{"formula": "orthorhombic NbRuMo₄ intermetallic", "sg": "Cmmm, no. 65", "xc": "SevenNet-0 (machine-learned potential)", "average volume per atom [A^3/atom]": 15.9}
{"formula": "MgNiAgIn", "sg": "P-42m", "xc": "DFT-PBEsol", "average volume per atom [A^3/atom]": 16.2}
{"formula": "monoclinic lutetium scandium niobium silicide LuScNb₂Si₂", "sg": "P2₁/m, no. 11", "xc": "DFT-r2SCAN", "average volume per atom [A^3/atom]": 19.1}
{"formula": "triclinic Cu₂B₂SSe₃", "sg": "P1, no. 1", "case": "C2 order with 50% unlike pairs", "xc": "DFT-r2SCAN", "average volume per atom [A^3/atom]": 16.1}
{"formula": "C6H4BrNO", "sg": "P21/c", "case": "at 4 GPa", "xc": "HSE06+D3", "average volume per atom [A^3/atom]": 10.0, "experiment": "C6H4BrNO (P21/c) at ambient pressure: volume = 12.52 Å³/atom (290 K, diffraction)"}
{"formula": "NiCo3Ge3Si", "sg": "R3", "case": "-1.6% biaxial strain in the (10-10) plane", "xc": "DFT-HSE06", "average volume per atom [A^3/atom]": 11.4}
{"formula": "tetragonal Ta₄CO₂N", "sg": "P4/mmm, no. 123", "xc": "DFT-PBEsol", "average volume per atom [A^3/atom]": 11.3}
{"formula": "orthorhombic C₂N₂Se", "sg": "Cmce, no. 64", "case": "at 2 GPa", "xc": "MACE-MPA-0+D3(BJ) (machine-learned potential)", "remark": "doubtful: it relaxed to a cell whose proportions differ from the given one's by over 8%", "average volume per atom [A^3/atom]": 19.4, "experiment": "C2N2Se (Pbca) at ambient pressure: volume = 18.94 Å³/atom (200 K, diffraction)"}
{"formula": "PbSn4S5", "sg": "I4", "xc": "DFT-PBEsol", "average volume per atom [A^3/atom]": 24.2}
{"formula": "monoclinic BeHgZn₈Se₆Te₄", "sg": "C2, no. 5", "xc": "DFT-PBEsol", "average volume per atom [A^3/atom]": 24.4}
{"formula": "rhombohedral Bi₃SbTe₆", "sg": "R-3m, no. 166", "case": "at 6 GPa", "xc": "r²SCAN+rVV10", "average volume per atom [A^3/atom]": 30.5}
{"formula": "Ca3Cu2O4Cl2", "sg": "I4/mmm", "xc": "DFT-PBEsol", "average volume per atom [A^3/atom]": 14.0}